## LiBaGe in Pnma
the learned potential PET-MAD, at its own relaxed structure and not DFT's results
volume in a learned potential, at its own relaxed structure: 27.55 Å³ per atom
formation energy in a learned potential, at its own relaxed structures: -0.466 eV per atom
energy above rivals in a learned potential, at its own relaxed structures: 97 meV per atom

## MgSb2O6 in P-31m
r²SCAN results
formation energy: -1.88 eV/atom
observed: MgSb2O6 (bystromite (tetragonal), P42/mnm): formation enthalpy -1743 kJ/mol (powder, 298.15 K, high-temperature oxide melt solution calorimetry)

## montroydite (mercury oxide)
r²SCAN+rVV10 results
density: 11.23 g/cm³
energy above competing phases: -417 meV/atom
cohesive energy: 2.24 eV/atom
observed: density 11.14 g/cm³ (montroydite, orthorhombic), cohesive energy 400 kJ/mol (heats of formation)

## Gd2O2ClF in Amm2
r²SCAN results
magnetic moment: 0.00 μB/atom